{"compound": "Ag₃Ni", "space_group": "I4/mmm", "method": "EAM (force field)", "average volume per atom [A^3/atom]": 16}
{"compound": "SiO2", "space_group": "P6222", "method": "r2SCAN meta-GGA", "remark": "doubtful: it includes the strain energy of another functional's geometry", "structural energy difference relative to the Ima2 form [meV per atom]": -7.42}
{"compound": "Pt₃Pd₃Si₂", "space_group": "Pmmm", "method": "DFT (PBEsol)", "average volume per atom [A^3/atom]": 14}
{"compound": "GaAlPSb", "space_group": "P3m1", "method": "DFT (PBE)", "remark": "without LO-TO splitting", "highest-frequency Γ mode without LO–TO splitting [cm-1]": 404}
{"compound": "Mo₃WSeTe₇", "space_group": "Pm", "system": "+2.4% biaxial strain in the (001) plane", "method": "DFT-LDA", "average DOS within approximately ±0.4 eV of the Fermi level [states/eV per atom]": 0.400}
{"compound": "SnTi₂PbO₆", "space_group": "Fm3̄m", "method": "HSE06 hybrid DFT", "theoretical minimum direct band gap [eV]": 2.296}
{"compound": "NbTa₂HfC₄", "space_group": "R3m", "method": "DFT (PBEsol)", "average DOS within approximately ±0.2 eV of the Fermi level [states/eV per atom]": 0.290}
{"compound": "SrPbTi2O6", "space_group": "I-42m", "system": "on the lattice of SrCaTi2O6", "method": "DFT (PBEsol)", "theoretical minimum direct band gap [eV]": 1.865}
{"compound": "Hg₆Cr", "space_group": "Fm3̄m", "method": "DFT (PBEsol)", "average DOS within approximately ±0.2 eV of the Fermi level [states/eV per atom]": 0.546, "spin polarization ratio near the Fermi energy [%]": 18.14, "largest atomic spin magnetic moment [Bohr magnetons]": 3.678}
{"compound": "EuMg", "space_group": "Pm3̄m", "method": "PET-OMat-S (machine-learned potential)", "average volume per atom [A^3/atom]": 32}
{"compound": "W₄BS", "space_group": "I4̄m2", "method": "PET-MAD-S 1.6 (machine-learned potential)", "remark": "without LO-TO splitting", "highest-frequency Γ mode without LO–TO splitting [cm-1]": 624}
{"compound": "alpha-tantalum", "method": "r2SCAN meta-GGA", "average DOS within approximately ±0.2 eV of the Fermi level [states/eV per atom]": 1.255, "mean Fermi velocity ⟨vF⟩ [10⁵ m/s]": 6.178, "directionally averaged bare plasma frequency [eV]": 8.848, "direction-averaged ρλ [10⁻¹⁶ Ω m²]": 4.333, "experimental value": "plasma energy 6.2 eV"}
{"compound": "WN", "space_group": "F-43m", "method": "r2SCAN meta-GGA", "remark": "doubtful: it includes the strain energy of another functional's geometry", "structural energy difference relative to the P63mc form [meV per atom]": 445.7}
{"compound": "GeBr4", "space_group": "P21/c", "system": "at 3 GPa", "method": "r²SCAN+D3(BJ)", "average volume per atom [A^3/atom]": 28, "experimental value": "GeBr4 (P21/c) at ambient pressure: volume 34.68 Å³/atom (93 K, diffraction)"}
{"compound": "GeTiO₄", "space_group": "F4̄3m", "method": "MACE-MPA-0 (machine-learned potential)", "average volume per atom [A^3/atom]": 23}
{"compound": "SnNi₃Rb₂F₁₂", "space_group": "R3̄m", "method": "PBE+U", "net magnetization [Bohr magnetons per atom]": 0.1}